First-principles data

When NiCuF₆ (space group R3̄) is calculated with DFT-PBEsol, the calculated band gap is 0.00 eV. When hexagonal diamond Si (+2.25% [0001]/[11̄00] shear strain) is calculated with GFN1-xTB (tight binding), the calculated band gap is 0.45 eV. When unstrained Si (4-layer polytype, P63/mmc) is measured, the band gap is 1.2 eV (optical transmission). We ran r2SCAN0 on GeAs4STe6 (space group P-3m1) (+1.5% biaxial strain in the (0001) plane, other dimensions held) and found that its calculated band gap is 1.00 eV. When SeBr₃ (space group Cm) is calculated with vdW-DF, the calculated band gap is 0.73 eV. We ran DFT (r2SCAN) on K₂O (space group P4₂/mnm) and found that its calculated band gap is 0.97 eV. We ran hybrid DFT (HSE06) on Ti7AlN2 (space group Fm-3m) and found that its calculated band gap is 0.00 eV. We ran DFT-PBEsol on BeAg2GeSe4 (space group Ama2) and found that its calculated band gap is 0.00 eV. When Ga₃AlBP₅ (space group R3m) is calculated with DFT (r2SCAN), the calculated band gap is 1.03 eV. When Hf₂Ta₃Bi₄ (space group Cm) (keeping the Hf₂Ta₃Sb₄ lattice) is calculated with DFT (r2SCAN), the calculated band gap is 0.00 eV. We ran hybrid DFT (HSE06) on WGeO4 (space group P-421m) and found that its calculated band gap is 1.03 eV. We ran hybrid DFT (HSE06) on Mg₂VO₃ (space group Immm) (-2% uniaxial deformation along [010]) and found that its calculated band gap is 3.30 eV. We ran DFT-PBEsol on HfZrMoTiO8 (space group P222) (+0.8% uniaxial strain along [010]) (remark: doubtful: the gap is so narrow that the bands may be crossed or inverted) and found that its calculated band gap is 0.02 eV. We ran r2SCAN0 on MgHg₃Te₄ (space group R3m) and found that its calculated band gap is 1.14 eV. When C17H15NO4 (space group P1) is calculated with DD-RSH-CAM, the calculated band gap is 5.29 eV. When Zn₂Hg₃S₂Te₃ (space group Cm) is calculated with hybrid DFT (HSE06), the calculated band gap is 0.27 eV. We ran hybrid DFT (HSE06) on La6Mn2InGaS14 (space group P3) (spins ferromagnetic) and found that its calculated band gap is 2.80 eV.